Calculated properties

KAsP<sub>2</sub>O<sub>7</sub> (P2<sub>1</sub>/c) was studied in DFT-r2SCAN, where its average volume per atom equals 16.3 Å³/atom. Within r2SCAN+rVV10, MgBeS<sub>2</sub> (I-42d) is found to have an average volume per atom of 18.0 Å³/atom. Within DFT-r2SCAN, B2 ZrCu is found to have an average volume per atom of 17.4 Å³/atom. Within DFT-r2SCAN, Al<sub>3</sub>CrZr<sub>24</sub>N<sub>32</sub> (I4/mmm) is found to have an average volume per atom of 12.2 Å³/atom. Within DFT-HSE06, B<sub>21</sub>O<sub>24</sub>N<sub>5</sub> (P312) is found to have an average volume per atom of 25.9 Å³/atom. Within DFT-r2SCAN, Tl<sub>2</sub>TiTa<sub>2</sub>WO<sub>11</sub> (C2/c) is found to have an average volume per atom of 12.3 Å³/atom. Li<sub>2</sub>InGeO<sub>3</sub>N (Pmn2<sub>1</sub>) was studied in DFT-HSE06, where its average volume per atom equals 11.6 Å³/atom. Within rev-vdW-DF2, As<sub>3</sub>Se<sub>2</sub> (R-3m) is found to have an average volume per atom of 22.2 Å³/atom. manganese(II) oxide (I-4m2) was studied in DFT-r2SCAN, where its average volume per atom equals 12.8 Å³/atom. In the lab, MnO (Fm-3m) shows a volume of 10.97 Å³/atom (diffraction). Within r2SCAN+rVV10, MgIn<sub>4</sub>ON<sub>4</sub> (Cmc2<sub>1</sub>) is found to have an average volume per atom of 14.8 Å³/atom. Within DFT-r2SCAN, Ba3Al3N5 (P213) is found to have an average volume per atom of 17.9 Å³/atom. ScAlO3 (P63cm) was studied in DFT-HSE06, where its average volume per atom equals 10.2 Å³/atom. As measured, ScAlO3 (Pnma) has a volume of 9.30 Å³/atom (283 K, diffraction). Ti3Ta4 (P6/mmm) was studied in DFT-r2SCAN, where its average volume per atom equals 17.7 Å³/atom. K<sub>4</sub>ZnSeS<sub>2</sub> (P-1) was studied in DFT-HSE06, where its average volume per atom equals 29.6 Å³/atom. Within DFT-r2SCAN, Cs2RbAg (P21/m) is found to have an average volume per atom of 73.3 Å³/atom. Within DFT-HSE06, HfSn(BO<sub>3</sub>)<sub>2</sub> (R-3) is found to have an average volume per atom of 12.1 Å³/atom.